Computed values

C4H10F4GeS2 (P21/c), at 4.5 GPa by SevenNet-0+D3(BJ) (machine-learned potential) (remark: without LO-TO splitting) => highest Γ-point phonon frequency 3175 cm-1
Nb2GeAs3 (P-4m2) by PET-MAD-S 1.6 (machine-learned potential) (remark: without LO-TO splitting) => highest Γ-point phonon frequency 267 cm-1
YAG (Y₃Al₅O₁₂) by DFT (PBEsol) (remark: without LO-TO splitting) => highest Γ-point phonon frequency 847 cm-1; vs experiment: highest zone-centre phonon 857 cm⁻¹ (garnet, powder, 300 K, Raman spectroscopy)
LiCd₂GaTe₄ (#82) by DFT-LDA (remark: without LO-TO splitting) => highest Γ-point phonon frequency 371 cm-1
C₃₀H₃₂N₂O₂ (#2), at 2 GPa by PET-MAD-S 1.6+D3(BJ) (machine-learned potential) (remark: without LO-TO splitting) => highest Γ-point phonon frequency 3198 cm-1
CrCo₂Sn (#225) by DFT (PBEsol) (remark: without LO-TO splitting) => highest Γ-point phonon frequency 240 cm-1
W₂Ag (#69) by PET-OMAD-S (machine-learned potential) (remark: without LO-TO splitting) => highest Γ-point phonon frequency 182 cm-1
Ba₃Zn₆Al₃SiGe₂ (#5) by PET-OMat-S (machine-learned potential) (remark: without LO-TO splitting) => highest Γ-point phonon frequency 282 cm-1
Y₂CoNi₃Si₄ (#115) by PET-OMat-S (machine-learned potential) (remark: without LO-TO splitting) => highest Γ-point phonon frequency 359 cm-1
Ge₁₃C₃ (#160) by PET-MAD-S 1.6 (machine-learned potential) (remark: without LO-TO splitting) => highest Γ-point phonon frequency 700 cm-1
ZrIr₃B (#221) by PET-OMat-S (machine-learned potential) (remark: without LO-TO splitting) => highest Γ-point phonon frequency 590 cm-1
Ca₂CoOsO₆ (#87) by r2SCAN meta-GGA (remark: without LO-TO splitting) => highest Γ-point phonon frequency 728 cm-1
PdNiSi (#129) by SevenNet-l3i5 (machine-learned potential) (remark: without LO-TO splitting) => highest Γ-point phonon frequency 402 cm-1
Hf₃Mn₂Ag (#123) by DFT-LDA (remark: without LO-TO splitting) => highest Γ-point phonon frequency 245 cm-1
Y₄AlIn₃O₁₂ (#2) by MACE-MPA-0 (machine-learned potential) (remark: without LO-TO splitting) => highest Γ-point phonon frequency 621 cm-1
CoSb₂O₆ (#162) by DFT (PBEsol) (remark: without LO-TO splitting) => highest Γ-point phonon frequency 618 cm-1
FeZn₂InN (#123) by PET-OMat-S (machine-learned potential) (remark: not the ground state; without LO-TO splitting) => highest Γ-point phonon frequency 669 cm-1
W₄Ni (#87) by EAM (force field) (remark: without LO-TO splitting) => highest Γ-point phonon frequency 232 cm-1
Ba₂PbWO₆ (#12) by DFT (PBEsol) (remark: without LO-TO splitting) => highest Γ-point phonon frequency 774 cm-1
FeRhPd₂ (#123) by DFT (PBEsol) (remark: without LO-TO splitting) => highest Γ-point phonon frequency 233 cm-1
Cd₈Se₅STe₂ (#22) by PET-MAD-S 1.6 (machine-learned potential) (remark: without LO-TO splitting) => highest Γ-point phonon frequency 179 cm-1
ZnAl₂ZrN₄ (#6) by DFT (PBEsol) (remark: without LO-TO splitting) => highest Γ-point phonon frequency 745 cm-1
Sc₃ZrAu₂ (#123) by MACE-MPA-0 (machine-learned potential) (remark: without LO-TO splitting) => highest Γ-point phonon frequency 191 cm-1
C12H32N2S9 (C2) by r²SCAN+D3(BJ) (remark: without LO-TO splitting) => highest Γ-point phonon frequency 3400 cm-1